Calculated properties

[HSE03] O2Ti (#62), (010) face, film 5.7 angstroms in thickness: theoretical bandgap energy = 4.66 eV; vs lab value: bulk O2Ti (phase not stated): band gap = 3.0 eV (bulk)
[vdW-DF-cx] CoIrW (#74): theoretical bandgap energy = 0.00 eV
[DFT (PBEsol)] AlInN6Sc4 (#12), (010) face, film 9.4 angstroms in thickness: theoretical bandgap energy = 0.93 eV
[RPBE] Al3AsGa3Sb5 (#8) (remark: doubtful: so small a gap may close between the k-points): theoretical bandgap energy = 0.10 eV
[DFT-LDA] Si4TiW (#22), (110) face, film 4.0 angstroms in thickness: theoretical bandgap energy = 0.00 eV
[RPBE] GeN4Sn2 (#11): theoretical bandgap energy = 0.64 eV
[HSE06@PBE] 2H-AlN, (10-10) face, film 13.5 angstroms in thickness: theoretical bandgap energy = 3.94 eV; vs lab value: bulk AlN (2H, P63mc): band gap = 6.2 eV (direct)
[DFT (PBEsol)] AlTa (#65): theoretical bandgap energy = 0.00 eV; vs lab value: AlTa (phase not stated): band gap = 0 eV (metallic, no gap)
[DFT-LDA] ordered Sn0.75Ge0.25O (#4), 2D sheet, 1 layer thick: theoretical bandgap energy = 2.20 eV
[DFT (PBE)] CdPbTe2 (#166), (11-20) face, film 6.7 angstroms in thickness (remark: doubtful: the gap is so narrow that the bands may be crossed or inverted): theoretical bandgap energy = 0.11 eV
[PBE+U] ZrTiO4 (P2/c), (001) surface, 12.7 Å film: theoretical bandgap energy = 2.34 eV; vs lab value: bulk ZrTiO4 (alloy, Pbcn): band gap = 3.65 eV (diffuse reflectance at room temperature)
[DFT-LDA] Cl3HRb4 (#123): theoretical bandgap energy = 2.86 eV
[revPBE] AlGaS6Sc2 (#8): theoretical bandgap energy = 1.29 eV
[DFT (PBE)] CsK2O8ScV2 (#164): theoretical bandgap energy = 3.06 eV
[HSE06@PBE] cubic SrF2 (Fm-3m), (111) surface, 16.6 Å film: theoretical bandgap energy = 8.46 eV
[GLLB-SC] ordered Sn0.125Ge0.125Si0.75 (#8): theoretical bandgap energy = 0.76 eV